First-principles data

## hafnium chromium tantalum nitride HfCrTaN₃ (#156)
PET-OMat-S (machine-learned potential) results
remark: without LO-TO splitting
highest phonon wavenumber at q = 0 (without LO–TO splitting): 541 cm^-1

## cinnabar HgTe (P3121), at 4 GPa
PW91 results
remark: without LO-TO splitting
highest phonon wavenumber at q = 0 (without LO–TO splitting): 145 cm^-1
measured: HgTe (zinc blende, F-43m): highest zone-centre phonon 116 cm⁻¹ (film, 1.5 K, resonant Raman scattering)

## FeCo2Au4 (R-3m)
EAM (force field) results
remark: without LO-TO splitting
highest phonon wavenumber at q = 0 (without LO–TO splitting): 213 cm^-1

## Li2Be2CSe (P4mm)
PBE+D3(BJ) results
remark: without LO-TO splitting
highest phonon wavenumber at q = 0 (without LO–TO splitting): 689 cm^-1

## Zn4Se3Te (P3m1)
SevenNet-0 (machine-learned potential) results
remark: without LO-TO splitting
highest phonon wavenumber at q = 0 (without LO–TO splitting): 207 cm^-1

## ordered Si₀.₅Ge₀.₂₅Sn₀.₂₅ (#6), +4.5% (010) biaxial strain
DFT-r2SCAN results
remark: without LO-TO splitting
highest phonon wavenumber at q = 0 (without LO–TO splitting): 411 cm^-1

## ordered ZnSe₀.₅S₀.₅ (#156), uniaxially strained by +2% along [112̄0]
r2SCAN+D3(BJ)-ATM results
remark: without LO-TO splitting
highest phonon wavenumber at q = 0 (without LO–TO splitting): 336 cm^-1

## Hf3Ag3Sn2 (P4mm)
PET-OMat-S (machine-learned potential) results
remark: without LO-TO splitting
highest phonon wavenumber at q = 0 (without LO–TO splitting): 157 cm^-1